- ordered NiSn0.9375Ge0.0625O3 (space group R3, #146): r²SCAN+U density 6.68 g/cm³, energy above competing phases 57 meV/atom
- Fe4CoSiB2 (space group I4/mcm, #140): r2SCAN volume 9.7 Å³/atom
- Zr6P2O(310) surface (space group C2/m, #12), slab: large: learned potential, on a structure that it relaxed and DFT didn't adsorption energy of H by a learned potential, on a structure that it relaxed and DFT didn't -1.35 eV, adsorption energy of OH by a learned potential, on a structure that it relaxed and DFT didn't -2.476 eV, adsorption energy of H less that of OH by a learned potential, on a structure that it relaxed and DFT didn't 1.12 eV
- cubic SrTiO3 (space group Pm-3m): HSE06 energy of formation -3.27 eV/atom; vs measured: formation enthalpy -1671 kJ/mol (298 K, Kubaschewski's thermochemical tables)
- Ho3PbN (space group Pm-3m), (110) surface: r2SCAN work function 2.91 eV
- orthorhombic Bi2Se3 (space group Pnma, #62), element: Bi: r2SCAN mean screening shift of Bi 4f7/2 0.31 eV
- Ta6MoFe (space group Pm-3, #200): r2SCAN volume 17.1 Å³/atom
- SrTeO4(010) surface (space group Pbcn, #60), slab: large: the study of adsorption in HSE06 (starting from r²SCAN's structures) adsorption energy of OH by HSE06 2.16 eV
- MnFeAl (space group P6_3/mmc, #194), elements: metals: r2SCAN energy of the cheapest swap of two unlike atoms 0.20 eV
- δ′-NbN (space group P6_3/mmc, #194): PBEsol shear modulus 212 GPa, Young's modulus 527 GPa; vs measured: NbN (hexagonal epsilon, P63/mmc): shear modulus 201 GPa (ceramic, 300 K, ultrasonic measurements); NbN (hexagonal): Young's modulus 480 GPa
- KBaPS4 (space group Pnma, #62): r²SCAN+rVV10 theoretical least direct gap 2.56 eV
- TiPtAl (space group P63/mmc), (0001) surface: PBEsol work function 3.73 eV
- Fe2Co4GaSi (space group P4/mmm, #123): r2SCAN energy of formation -0.31 eV/atom
- PrB2O4Cl (space group P-1, #2): HSE06 (remark: 4f levels left out) theoretical least direct gap 6.59 eV
- CsGaO2 (space group Fd-3m, #227): HSE06 energy of formation -1.80 eV/atom
- Ni2PdSe2 (space group I4/mmm): r2SCAN energy of the cheapest swap of two unlike atoms 0.50 eV